PBEsol gives InGa2N2As in Cm a volume of 16 Å3/atom.

Experiment gives unstrained GeO2 (P42/mnm) an electronic permittivity of 4.4 (along c). Experiment gives unstrained GeO2 (crystalline, 4-coordinated Ge, P3121) a refractive index of 1.708 (at 589 nm, mean over crystal directions if anisotropic). Experiment gives unstrained GeO2 (hexagonal, P3121) a size of the birefringence of 0.04. r2SCAN predicts that quartz-type GeO2 ((0001) biaxial strain, ε = -1.5%) has a frequency of the lowest Γ-point optical mode (negative values denote imaginary frequencies) of 127.3 cm⁻¹, an ε∞ (isotropic average) of 2.990, a static refractive index n(0) averaged over directions of 1.729 and a ne − no of 0.037.

HSE03 predicts that MgYAlPb2 in P3m1 has a frequency of the lowest Γ-point optical mode (negative values denote imaginary frequencies) of 57.44 cm⁻¹.

Measurements on Sr2AuN (Cmcm) find a volume of 23.61 Å³/atom (diffraction). WC predicts that rhombohedral Sr2AuN (strontium gold nitride) in R-3m has a volume of 23 Å3/atom.

PET-OMAD-S (machine-learned potential) predicts that cubic BN ((111) biaxial strain, ε = -1%) has a strain energy per atom of 3.701 meV atom⁻¹ and an average in-plane stress (tensile positive) of -10.27 GPa.

Experimentally, unstrained WSnO4 (Pnna) has a highest zone-centre phonon of 778 cm⁻¹ (powder, micro-Raman spectroscopy). PET-OMAD-S (machine-learned potential) predicts that alpha-WSnO4 ((100) biaxial strain, ε = +1.5%) (remark: without LO-TO splitting) has a highest Γ-point phonon frequency of 932 cm⁻¹.

r2SCAN gives monoclinic Cs2OsO2F4 in C2/m (uniaxial [001] strain of -2.4%) a strain energy per atom of 0.830 meV atom⁻¹ and an applied uniaxial stress (σ > 0 for tension) of -0.600 GPa.

LDA gives monoclinic CsNO2 in Cm (remark: doubtful) an effective mass of electrons of 5.36 m₀.

B3PW91 gives monoclinic K2Tl3InBr6 (potassium thallium indium bromide) in C2 a calculated smallest direct gap of 3.752 eV.

Experiment gives AgAlSe2 (I-42d) a volume of 23.83 Å³/atom (diffraction). HSE06 gives rhombohedral AgAlSe2 (silver aluminum selenide) in R-3m a volume of 23 Å3/atom.

SG4 predicts that triclinic LaLu3S4TeSe in P1 has a volume of 28 Å3/atom.

RPA@r²SCAN predicts that trigonal SnB2O3Br2 in P31m has an enthalpy of formation of -1.5 eV/atom.

Experimentally, Ba2NH (R-3m) has a volume of 23.97 Å³/atom (293 K, diffraction). rVV10 gives Ba2NH in P-3m1 a volume of 23 Å3/atom.

SOGGA predicts that cubic Y-Ti-In-Ga compound YTiInGa in F-43m (remark: not the ground state) has an enthalpy of formation of -0.3 eV/atom.

MACE-MPA-0 (machine-learned potential) gives orthorhombic NbTi3C4 (niobium titanium carbide) in Pmmm an enthalpy of formation of -0.8 eV/atom.

When LaAgOS (P4/nmm) is measured, the volume is 18.53 Å³/atom (diffraction). MS0 predicts that orthorhombic LaAgOS in Cmme has a volume of 20 Å3/atom.

PBEsol+DMFT gives trigonal SrRu2O6 (strontium ruthenium oxide) in P-31m ((0001) biaxial strain, ε = -4.5%) a largest long-lived d-shell local moment in the paramagnetic state of 1.184 μB and a largest instantaneous d-shell moment m_inst of 1.989 μB.

PBEsol gives cubic Pd-Mn compound PdMn7 in Fm-3m ((001) biaxial strain, ε = -3%) (remark: doubtful; without LO-TO splitting) a highest Γ-point phonon frequency of 341 cm⁻¹.

optB88-vdW gives monoclinic ZrSnBr8 (zirconium tin bromide) in P2 an effective mass of electrons of 1.82 m₀.

Experimentally, ZrO2 (P21/c) has a refractive index of 2.2 (baddeleyite, at 589 nm). HSE06+BSE predicts that monoclinic ZrO2 has a n at 589 nm including e–h interaction of 2.320.

HISS predicts that PbN3Cl in P21/m (+0.8% uniaxial strain along [001]) has a calculated smallest direct gap of 4.201 eV.

r2SCAN gives monoclinic CdHgS2 (cadmium mercury sulfide) in C2 a frequency of the lowest Γ-point optical mode (negative values denote imaginary frequencies) of 31.67 cm⁻¹.

LDA predicts that tetragonal Sr2IrH5 (strontium iridium hydride) in I4mm (uniaxial [001] strain of +1.2%) has a strain energy per atom of 0.521 meV atom⁻¹ and an applied uniaxial stress (σ > 0 for tension) of 1.067 GPa.

rMS-RPBEl predicts that NbRu5Si4 in P4/mmm has a volume of 13 Å3/atom.

PET-OMAD-S+D3(BJ) (machine-learned potential) predicts that Mg3Te2S in Cm has a volume of 27 Å3/atom.

PBEsol+DMFT predicts that ω-Fe has a largest long-lived d-shell local moment in the paramagnetic state of 1.901 μB, a largest instantaneous d-shell moment m_inst of 2.459 μB and a m*/m_band of 4.675.

HSE06 predicts that tetragonal Al4P3As in P-4m2 has a calculated smallest direct gap of 2.200 eV, a hole effective mass (harmonic mean over directions) of 0.322 m₀, an isotropic shear modulus μ (Hill approximation) of 49.72 GPa, a polycrystalline Young's modulus (Hill) of 125.4 GPa, a C11 of 162.9 GPa and a C12 of 34.58 GPa.

HSE06 predicts that tetragonal BePb3S4 (beryllium lead sulfide) in I-42m has a volume of 29 Å3/atom.

r2SCAN gives tetragonal LaRhSi (lanthanum rhodium silicide) in P4/nmm (remark: doubtful: it relaxed to a cell whose proportions differ from the given one's by over 8%) a frequency of the lowest Γ-point optical mode (negative values denote imaginary frequencies) of 99.34 cm⁻¹.

evGW0@r²SCAN predicts that Ba4O3 in P-43m has a calculated bandgap of 0.4 eV.

PBEsol predicts that rhombohedral In6AlAs6Bi in R3m has a bulk elastic modulus of 53 GPa.

LDA predicts that tetragonal Hf-Zr-Cu compound Hf2Zr3Cu in P4/mmm has a DOS near EF (about ±0.2 eV) of 1.176 states/eV per atom.